{"compound": "BaSrSiS4", "space_group": "P21/m", "method": "an estimate of Ce³⁺'s light (r²SCAN+U ΔSCF and a learned potential's force constants, scaled to measurement)", "est. Ce(III) 5d-to-4f transition energy in emission [eV]": 2.65}
{"compound": "monoclinic KNa2GdBr6", "space_group": "P2_1", "method": "an estimate of Ce³⁺'s light (r²SCAN+U ΔSCF and a learned potential's force constants, scaled to measurement)", "est. Ce(III) 5d-to-4f transition energy in emission [eV]": 3.41}
{"compound": "hexagonal La2Si3O9", "space_group": "P6_3/m", "method": "an estimate of Ce³⁺'s light (PBEsol ΔSCF and a learned potential's force constants, scaled to measurement)", "est. Ce(III) 5d-to-4f transition energy in emission [eV]": 2.90}
{"compound": "cubic La3Al5O12", "space_group": "Ia-3d", "method": "an estimate of Ce³⁺'s light (r²SCAN+U ΔSCF and a learned potential's force constants, scaled to measurement)", "est. Ce(III) 5d-to-4f transition energy in emission [eV]": 1.99}
{"compound": "fluorite-type SrF2", "method": "an estimate of Ce³⁺'s light (PBEsol ΔSCF and a learned potential's force constants, scaled to measurement)", "est. Ce(III) 5d-to-4f transition energy in emission [eV]": 4.03}
{"compound": "monoclinic SrAlSiN3", "space_group": "Cc", "method": "an estimate of Ce³⁺'s light (r²SCAN+U ΔSCF and a learned potential's force constants, scaled to measurement)", "est. Ce(III) 5d-to-4f transition energy in emission [eV]": 2.33}
{"compound": "Ca10Si3O12(SO4)3F2", "space_group": "P-6", "method": "an estimate of Ce³⁺'s light (r²SCAN+U ΔSCF and a learned potential's force constants, scaled to measurement)", "est. Ce(III) 5d-to-4f transition energy in emission [eV]": 2.92}
{"compound": "orthorhombic Sr3Ga2N4", "space_group": "Pnna", "method": "an estimate of Ce³⁺'s light (PBEsol ΔSCF and a learned potential's force constants, scaled to measurement)", "est. Ce(III) 5d-to-4f transition energy in emission [eV]": 2.36}
{"compound": "monoclinic Ca4Al2Si2O11", "space_group": "C2", "method": "an estimate of Ce³⁺'s light (r²SCAN+U ΔSCF and a learned potential's force constants, scaled to measurement)", "est. Ce(III) 5d-to-4f transition energy in emission [eV]": 3.42}
{"compound": "tetragonal Na5Y4Si4O16F", "space_group": "I-4", "method": "an estimate of Ce³⁺'s light (PBEsol ΔSCF and a learned potential's force constants, scaled to measurement)", "est. Ce(III) 5d-to-4f transition energy in emission [eV]": 3.23}
{"compound": "orthorhombic KLuZnSe3", "space_group": "Cmcm", "method": "an estimate of Ce³⁺'s light (r²SCAN+U ΔSCF and a learned potential's force constants, scaled to measurement)", "est. Ce(III) 5d-to-4f transition energy in emission [eV]": 2.63}
{"compound": "perovskite LaLuO3", "method": "an estimate of Ce³⁺'s light (r²SCAN+U ΔSCF and a learned potential's force constants, scaled to measurement)", "est. Ce(III) 5d-to-4f transition energy in emission [eV]": 3.54}
{"compound": "monoclinic Rb2KYF6", "space_group": "P2_1/c", "method": "an estimate of Ce³⁺'s light (r²SCAN+U ΔSCF and a learned potential's force constants, scaled to measurement)", "est. Ce(III) 5d-to-4f transition energy in emission [eV]": 3.52}
{"compound": "CaFe2O4-type SrY2O4", "method": "an estimate of Ce³⁺'s light (r²SCAN+U ΔSCF and a learned potential's force constants, scaled to measurement)", "est. Ce(III) 5d-to-4f transition energy in emission [eV]": 2.23}
{"compound": "BaSrMgSi2O7", "space_group": "P21", "method": "an estimate of Ce³⁺'s light (r²SCAN+U ΔSCF and a learned potential's force constants, scaled to measurement)", "est. Ce(III) 5d-to-4f transition energy in emission [eV]": 3.67}
{"compound": "NaGdI4", "space_group": "P2/c", "method": "an estimate of Ce³⁺'s light (r²SCAN+U ΔSCF and a learned potential's force constants, scaled to measurement)", "est. Ce(III) 5d-to-4f transition energy in emission [eV]": 3.05}
{"compound": "tetragonal BaMgPF", "space_group": "P4/nmm", "method": "an estimate of Ce³⁺'s light (r²SCAN+U ΔSCF and a learned potential's force constants, scaled to measurement)", "est. Ce(III) 5d-to-4f transition energy in emission [eV]": 2.81}
{"compound": "tetragonal LaMg2PN4", "space_group": "I-42m", "method": "an estimate of Ce³⁺'s light (PBEsol ΔSCF and a learned potential's force constants, scaled to measurement)", "est. Ce(III) 5d-to-4f transition energy in emission [eV]": 2.34}
{"compound": "cubic BaSiF6", "space_group": "F-43m", "method": "an estimate of Ce³⁺'s light (r²SCAN+U ΔSCF and a learned potential's force constants, scaled to measurement)", "est. Ce(III) 5d-to-4f transition energy in emission [eV]": 5.12}
{"compound": "monoclinic NaYP2O7", "space_group": "P2_1", "method": "an estimate of Ce³⁺'s light (r²SCAN+U ΔSCF and a learned potential's force constants, scaled to measurement)", "est. Ce(III) 5d-to-4f transition energy in emission [eV]": 3.85}
{"compound": "SrLa2Sc2O7", "space_group": "I4/mmm", "method": "an estimate of Ce³⁺'s light (r²SCAN+U ΔSCF and a learned potential's force constants, scaled to measurement)", "est. Ce(III) 5d-to-4f transition energy in emission [eV]": 2.86}
{"compound": "rhombohedral Sr3Sc4O9", "space_group": "R3", "method": "an estimate of Ce³⁺'s light (PBEsol ΔSCF and a learned potential's force constants, scaled to measurement)", "est. Ce(III) 5d-to-4f transition energy in emission [eV]": 2.49}
{"compound": "LiGdO2", "space_group": "Pnma", "method": "an estimate of Ce³⁺'s light (r²SCAN+U ΔSCF and a learned potential's force constants, scaled to measurement)", "est. Ce(III) 5d-to-4f transition energy in emission [eV]": 2.42}
{"compound": "SrGa2O4", "space_group": "P21/c", "method": "an estimate of Ce³⁺'s light (PBEsol ΔSCF and a learned potential's force constants, scaled to measurement)", "est. Ce(III) 5d-to-4f transition energy in emission [eV]": 2.87}